First-principles data

Q: What does r2SCAN+rVV10 give for CsTlCeCl6 (space group P-31c)?
A: The formation energy is -2.08 eV per atom.

Q: What does r2SCAN give for V3Ta2C4 (space group C2/m)?
A: The unscreened plasma energy of free electrons is 3.90 eV, the least unscreened plasma energy over polarisations is 3.51 eV, the sunlight absorbed by an opaque piece is 43 %, the daylight through a 10 nm film is 25 % and the mean interband ε2 from 800 to 2500 nm is 42.

Q: What does r2SCAN give for Pt2ScY (space group P4/mmm)?
A: The mean Bader basin volume (Y) is 14.3 Å³, the mean Bader basin volume (Sc) is 10.2 Å³ and the mean Bader basin volume (Pt) is 26.5 Å³.

Task: estimate the r2SCAN result for Sn7Cr8La21C12 (space group R3m).
Answer: mean Bader basin volume (La) 25.0 Å³, mean Bader basin volume (Cr) 13.6 Å³, mean Bader basin volume (Sn) 47.1 Å³ and mean Bader basin volume (C) 16.2 Å³

Task: estimate the r2SCAN+rVV10 result for RbPb2LaBr8 (space group P2/m).
Answer: electrons per atom (filled shells, Rb 4p) 6.0, band centre from the valence band top (filled shells, Rb 4p) -9.10 eV, electrons per atom (filled shells, Pb 6s) 2.0, band centre from the valence band top (filled shells, Pb 6s) -6.33 eV, electrons per atom (filled shells, Pb 6p) 1.3 and electrons per atom (filled shells, La 5d) 1.6

Task: estimate the r2SCAN result for CrCaLi3N3 (space group R-3).
Answer: Curie Weiss temperature 661 K

Q: What does r2SCAN+rVV10 give for GaSb (space group R-3m)?
A: The electron mass (in the ab plane) is 0.21 m_e and the electron mass (along c) is 0.13 m_e.
Measurements on GaSb (F-43m) find an electron mass of 0.039 m_e.

Task: estimate the r2SCAN result for Ag4LaBa3 (space group P4/mmm).
Answer: interband ε2 (3 eV) 8.7 and interband ε2 (5 eV) 4.6

Q: What does r2SCAN give for YAg2In (space group Fm-3m)?
A: The shear modulus is 26.8 GPa, the Young's modulus is 72.9 GPa, the Poisson ratio is 0.36, the density is 8.29 g/cm³, the hydrostatic bulk modulus is 85.5 GPa and the universal anisotropy index is 2.3.

Task: estimate the r2SCAN+rVV10 result for SnZnSb2 (space group P-4m2).
Answer: sunlight absorbed by an opaque piece 58 %, daylight through a 10 nm film 34 %, width of hyperbolic range 0.00 eV and mean interband ε2 from 800 to 2500 nm 6.2

Q: What does r2SCAN+rVV10 give for Cs10Po4S (space group I4/m)?
A: The mean Bader charge (Cs) is 0.73 e, the mean Bader charge (Po) is -1.43 e and the mean Bader charge (S) is -1.52 e.

Q: What does r2SCAN give for Ni3Pd2Pt (space group P-1)?
A: The states at Fermi level with spin-orbit coupling is 0.95 per eV per atom.

Q: What does r2SCAN give for ZnNi2Cr (space group P4/mmm)?
A: The mean interband ε2 from 800 to 2500 nm is 44.

Q: What does r2SCAN+U give for congolite (Fe3B7O13Cl)?
A: The mean Bader charge (Fe) is 1.50 e, the mean Bader charge (B) is 2.44 e, the mean Bader charge (O) is -1.60 e and the mean Bader charge (Cl) is -0.73 e.

Task: estimate the r2SCAN result for 151Eu Mössbauer spectroscopy of UEuO3 (space group Pnma).
Answer: isomer shift against EuF3 (Eu) -11.5 mm/s, quadrupole coupling (Eu) -17.79 mm/s, field gradient Vzz (Eu) -14.2 ×10²¹ V/m² and field gradient's asymmetry (Eu) 0.55

Q: What does r2SCAN give for AlPd4Mn3 (space group I4/mmm)?
A: The field gradient Vzz (Pd) is 4.47 ×10²¹ V/m², the field gradient's asymmetry (Pd) is 0.53, the quadrupole coupling size (Pd) is 71.3 MHz, the highest NQR line (Pd) is 20.4 MHz, the field gradient Vzz (Al) is -0.35 ×10²¹ V/m² and the field gradient's asymmetry (Al) is 0.00.